Calculations on Ti5In11 [P4mm, tetragonal] with PET-OMAD-S (machine-learned potential) yield an elastic constant C44 of 38.78 GPa, a Poisson's ratio (Hill average) of 0.309, a longitudinal speed of sound in a polycrystal of 4.189 km/s, a transverse speed of sound in a polycrystal of 2.203 km/s and an elastic Debye temperature of 270.4 K.
With PBEsol, we obtain for CsKMoBr6 [F-43m, cubic] an elastic constant C44 of 8.66 GPa, a largest spin moment on one atom of 1.389 μB, a Poisson's ratio (Hill average) of 0.303, a longitudinal speed of sound in a polycrystal of 2.225 km/s, a transverse speed of sound in a polycrystal of 1.182 km/s and an elastic Debye temperature of 124.3 K.
Calculations on CdCoO2 [P4/mmm, tetragonal] with MACE-MPA-0 (machine-learned potential) yield an elastic constant C44 of 70.24 GPa, a Poisson's ratio (Hill average) of 0.310, a longitudinal speed of sound in a polycrystal of 6.080 km/s, a transverse speed of sound in a polycrystal of 3.191 km/s and an elastic Debye temperature of 462.6 K.
Calculations on ZnCdSe2 [R3m] with PET-OMat-S+D3(BJ) (machine-learned potential) yield an elastic constant C44 of 16.76 GPa, a Poisson's ratio (Hill average) of 0.342, a longitudinal speed of sound in a polycrystal of 3.843 km/s, a transverse speed of sound in a polycrystal of 1.882 km/s and an elastic Debye temperature of 213.5 K.
Calculations on InGa3P3Sb [P3m1, trigonal] with PBEsol yield an elastic constant C44 of 30.70 GPa, a Poisson's ratio (Hill average) of 0.272, a Vickers hardness (empirical estimate) of 5.422 GPa, a longitudinal speed of sound in a polycrystal of 4.905 km/s, a transverse speed of sound in a polycrystal of 2.744 km/s and an elastic Debye temperature of 317.7 K.
With SevenNet-l3i5 (machine-learned potential), we obtain for YLu2As3 [I4/mmm, tetragonal] an elastic constant C44 of 32.68 GPa, a Poisson's ratio (Hill average) of 0.273, a longitudinal speed of sound in a polycrystal of 4.208 km/s, a transverse speed of sound in a polycrystal of 2.353 km/s and an elastic Debye temperature of 271.0 K.
Calculations on InN with r2SCAN yield an elastic constant C44 of 50.76 GPa, a Poisson's ratio (Hill average) of 0.321, a Vickers hardness (empirical estimate) of 8.569 GPa, a longitudinal speed of sound in a polycrystal of 5.608 km/s, a transverse speed of sound in a polycrystal of 2.881 km/s and an elastic Debye temperature of 384.1 K. When InN (P63mc) is measured, the Vickers hardness is 11.2 GPa and the Debye temperature is 660 K (calorimetric, fit over narrow temperature range, heat capacity Debye fit). When InN (P63mc) is measured, the C44 is 55 GPa (film, grazing-incidence inelastic x-ray scattering).
Calculations on Fe8Co4PbGe3 [P-43m, cubic] with r2SCAN yield an elastic constant C44 of 120.0 GPa, a largest spin moment on one atom of 2.921 μB, a Poisson's ratio (Hill average) of 0.318, a longitudinal speed of sound in a polycrystal of 5.166 km/s, a transverse speed of sound in a polycrystal of 2.668 km/s and an elastic Debye temperature of 386.2 K.
Calculations on BaMgGa4 [P6/mmm, hexagonal] with PET-OMAD-S (machine-learned potential) yield an elastic constant C44 of 25.92 GPa, a Poisson's ratio (Hill average) of 0.263, a longitudinal speed of sound in a polycrystal of 3.713 km/s, a transverse speed of sound in a polycrystal of 2.105 km/s and an elastic Debye temperature of 247.8 K.
With EAM (force field), we obtain for PdCu2Al [P4/mmm, tetragonal] (remark: doubtful: it relaxed to a cell whose proportions differ from the given one's by over 8%) an elastic constant C44 of 54.63 GPa and a Poisson's ratio (Hill average) of 0.375.
Calculations on Co3Pd5 [P4/mmm, tetragonal] with PET-OMat-S (machine-learned potential) yield an elastic constant C44 of 95.80 GPa, a Poisson's ratio (Hill average) of 0.297, a longitudinal speed of sound in a polycrystal of 4.856 km/s, a transverse speed of sound in a polycrystal of 2.607 km/s and an elastic Debye temperature of 361.2 K.
Calculations on BaGe3O4 [P-62c] (on the lattice of BaSn3O4) with MACE-MPA-0 (machine-learned potential) yield an elastic constant C44 of 20.28 GPa and a Poisson's ratio (Hill average) of 0.232.